Calculated properties

Within HSE06, Bi replacing Sn in Mg7Sn (I4/mmm) (on 1 of 9 sublattice sites) is found to have a substitution energy of 0.02 eV.

Within PBEsol, Si replacing Ga (site 2 of 3) in Y2IrPd3Ga4 (P-4m2) (on 1 of 12 sublattice sites) (remark: doubtful: it relaxed to a cell whose proportions differ from the given one's by over 8%) is found to have a substitution energy of -0.19 eV.

Within HSE06, TaTi2Nb12 (I4/m) is found to have a density of states within about 0.4 eV of the Fermi level of 1.159 states/eV per atom and an energy of mixing from TiNb4 and TaNb4 in the I4/m structure of 0.406 meV/atom.

Within r2SCAN, Zn replacing Co in ZrIrCo4 (F-43m) (on 1 of 16 sublattice sites) is found to have a density of states within about 0.4 eV of the Fermi level of 0.961 states/eV per atom, a spin polarisation near the Fermi level of -52.61 %, a net spin moment of the cell of 25.84 μB and a largest spin moment on one atom of 1.785 μB.

TaWSe4 (P-6m2) was studied in LDA, where its density of states within about 0.4 eV of the Fermi level equals 0.379 states/eV per atom.

Within LDA, the (010) surface of Pb3SnS4 (P21/m) (10.3 Å film) is found to have a calculated smallest direct gap of 1.013 eV.

The (0001) facet of Au3Cu3Ga (P63/m) (film thickness 4.5 Å) was studied in vdW-DF3-opt1, where its calculated band gap equals 0.00 eV.

The (1 1 0) facet of cubic elpasolite Cs2KInCl6 (film thickness 15.4 Å) was studied in PBEsol+D3(BJ), where its ionization energy equals 6.38 eV.

Within HSE06+D3, Hf3TiSe8 (R-3m) is found to have a volume of 25.5 Å³ per atom.

ordered Nb3Se0.5S0.5 (Pm-3) was studied in GFN1-xTB (tight binding), where its density of states within about 0.4 eV of the Fermi level equals 2.530 states/eV per atom and its energy of mixing from Nb3S and Nb3Se in the Pm-3n structure equals -4.557 meV/atom.

In experiments on Ta2SnO6 (Cc), the volume is 12.85 Å³/atom (diffraction). Ta2SnO6 (C2/m) was studied in BLYP, where its volume equals 15.4 Å³ per atom.

Rh4Pt (I4/m) was studied in PET-OMat-S (machine-learned potential), where its lowest optical phonon at the zone centre (negative if imaginary) equals 143.1 cm⁻¹.

Within PBEsol, Nb6FePd (Pm-3) is found to have a volume of 16.3 Å³ per atom.

Within HSE06, Te replacing Se (next to 4 Sr and 2 Y) in Sr4YSe5 (I4/m) (on 1 of 15 sublattice sites) is found to have a density of states within about 0.4 eV of the Fermi level of 0.241 states/eV per atom.

Within HSE06, a neutral Ag-on-Sc antisite defect (8-fold site) in Sc4Ag2CuAl (R-3m) (pure-element reservoirs, 32-atom supercell) (remark: doubtful: it includes the strain energy of another functional's geometry) is found to have a formation energy of 0.91 eV.

Within PBEsol, Cd4HgS2Se3 (Cm) is found to have a hole mass (harmonic mean over directions) of 0.127 m_e and an energy of mixing from Cd5S2Se3 and Hg5S2Se3 in the Cm structure of 3.416 meV/atom.

A neutral Ta vacancy (site 1 of 5) in Ta5C2N3 (Cm) (30-atom cell, from the pure elements) was studied in vdW-DF3-opt1 (remark: doubtful: it includes the strain energy of another functional's geometry), where its formation energy equals 4.20 eV.

The (1 1 0) facet of FrPbSb (C2/m) (film thickness 8.6 Å) was studied in r2SCAN, where its ionization energy equals 3.60 eV.

Within HSE06, a neutral Ti-on-Ge antisite defect in TiGeO4 (Cmmm) (calculated in a cell of 24 atoms) is found to have a calculated widest gap near the Fermi level of 3.054 eV and a calculated gap between filled and empty levels of 3.054 eV.

The (0 0 1) facet of Cu4ZrS4 (I-42m) (film thickness 10.7 Å) was studied in LDA, where its ionization energy equals 5.93 eV.

A neutral Al vacancy (site 2 of 2) in ScIn2Al2N5 (Cm) (pure-element reservoirs, 30-atom supercell) was studied in SOGGA (remark: doubtful: it includes the strain energy of another functional's geometry), where its formation energy equals 7.12 eV.

A (11-20) film of Hf2ZnN (about 10 Å thick (on the ordered crystal's own axes), with Mn for the outermost Zn) was studied in PBEsol, where its mean distance to the nearest neighbour equals 2.281 Å, its height between the outermost atoms equals 7.935 Å and its distance from a replaced site to the nearest atom of the rest of the film equals 2.586 Å.

CaCu3O4 (Cmmm) was studied in r2SCAN, where its lattice constant a equals 5.421 Å, its lattice constant b equals 10.83 Å and its lattice constant c equals 3.271 Å.

Within HSE06, Rb2Na2Pb4SbAs3 (Cm) is found to have a hole mass (harmonic mean over directions) of 0.387 m_e and an energy of mixing from RbNaPb2As2 and RbNaPb2Sb2 in the P3m1 structure of 3.846 meV/atom.